Calculated properties

Formula & Space group & System & Theory & Remark & Result & expt. \\
\hline
tetragonal Zn₄TeSe₂S & P-42m & - & PBEsol & - & electron band mass 0.11 m_e & - \\
T′-lanthanum cuprate & I4/mmm & (1 0 0) surface, film thickness 7.9 Å & r2SCAN & - & WF 4.62 eV & - \\
beta-aluminum fluoride & - & - & PBE+D3(BJ) & - & theoretical largest gap near EF 7.379 eV; theoretical HOMO-LUMO gap 7.379 eV & AlF3 (R-3c): band gap = 11.0 eV (approximate value) \\
monoclinic SnGe₂O₆ & C2/c & (0 0 1) surface, film thickness 5.3 Å & LDA & - & EA 6.14 eV & - \\
rhombohedral thallium bismuth telluride & R-3m & Cd substitutional on Tl, substitution level 1/7 & PBE & - & lattice parameter along the a axis 4.599 Å; unit cell dimension c 23.48 Å; average distance from the impurity site to the 6 nearest atoms 3.287 Å; change in average atomic volume -2.179 % & - \\
tetragonal Fe₂PBr & P4mm & 2D sheet, 3 ML & rev-vdW-DF2 & - & net magnetization 1.12 Bohr magnetons per atom & - \\
GaAlAs2 & P3m1 & Sn substituting for Ga (site 3 of 3), 1 in 9 & LDA & doubtful & net μ_spin per cell 0.211 μB; maximum local spin moment 0.031 μB & - \\
trigonal In₂NAs & P3m1 & - & PBEsol & - & lattice parameter along the a axis 3.856 Å; unit cell dimension c 6.579 Å; calculated density 6.244 g/cm^3; mean nearest-neighbour (NN) spacing 2.286 Å; shortest interatomic distance 2.156 Å & - \\
baddeleyite (zirconia) & - & (0 1 0) surface, film thickness 10.5 Å & PBE0@PBE & - & EA 0.98 eV & ZrO2 (phase not stated): electron affinity = 2.07 eV \\
MnP-type iridium monosilicide & Pnma & - & PBEsol & - & atomic volume 14.0 Å^3/atom & volume = 13.99 Å³/atom (diffraction) \\
tetragonal yttrium scandium indium nitride (YScInN₃) & I4mm & neutral vacancy on the N sublattice (next to 4 In, 1 Sc and 1 Y), 30 atoms per supercell, pure elements as reference & PET-OMat-S (machine-learned potential) & - & energy of formation 1.39 eV & - \\
rhombohedral Cd₄HgSSe₄ & R3m & - & Stillinger-Weber (force field) & - & softest optical mode frequency at q = 0 (negative if unstable) 36.73 cm-1 & - \\
ScGaN2 & Pmmn & - & r2SCAN & - & theoretical largest gap near EF 1.940 eV; theoretical HOMO-LUMO gap 1.940 eV & - \\
InBP2 & R3m & (11-20) surface, 7.3 Å film & PBEsol & - & valence band maximum below the vacuum level 5.01 eV & - \\
orthorhombic thallium lead iodide & Cmcm & - & r2SCAN & - & lattice parameter along the a axis 4.661 Å; unit cell dimension b 15.23 Å; unit cell dimension c 11.90 Å; calculated density 6.228 g/cm^3; mean nearest-neighbour (NN) spacing 3.284 Å; shortest interatomic distance 3.222 Å & a = 4.622, b = 14.871, c = 11.814 Å (295 K, powder X-ray diffraction, on the paper's own axes), density = 6.39 g/cm³ (single crystal) \\
TiNiGeSi & Pmn21 & (100) surface, 7.6 Å film & MACE-MPA-0 (machine-learned potential) & - & surface energy γ 1.31 J m⁻² & - \\
GeC7 & P-43m & neutral H interstitial, 64-atom cell, Ge-rich & r2SCAN & doubtful: it includes the strain energy of another functional's geometry & energy of formation 2.07 eV & - \\
MnP-type palladium monosilicide & - & - & PBEsol & - & DOS within ~0.2 eV of EF 0.272 states/eV per atom & - \\
tetragonal Ni-Fe compound Ni₃Fe & I4/mmm & (1 0 0) surface, film thickness 3.5 Å & MACE-MPA-0 (machine-learned potential) & - & surface energy γ 2.15 J m⁻² & - \\
HfSiO4 & I41md & - & r²SCAN+rVV10 & - & formation energy -3.21 eV per atom & HfSiO4 (I41/amd): formation enthalpy = -2050 kJ/mol (powder, 298 K, drop solution calorimetry) \\
rhombohedral scandium gallium oxide (ScGaO₃) & R3c & Hg substitutional on Ga, substitution level 1/8 & PBE & - & net μ_spin per cell 1 μB; maximum local spin moment 0.111 μB & - \\
tetragonal calcium zinc nitride (Ca₂ZnN₂) & I4/mmm & neutral vacancy on the N sublattice, 25 atoms per supercell, pure elements as reference & PBE & doubtful: it includes the strain energy of another functional's geometry & energy of formation 1.90 eV & - \\
orthorhombic La₃Si₂N₃O₄ & Immm & F substitutional on O (next to 5 La and 1 Si), 25% F-doped & PW91 & - & theoretical largest gap near EF 0.762 eV; theoretical HOMO-LUMO gap 0.000 eV & - \\
monoclinic cobalt nickel tin sulfide (Co₃Ni₃Sn₄S₄) & Cm & - & PBEsol & - & theoretical energy band gap 0.00 eV & - \\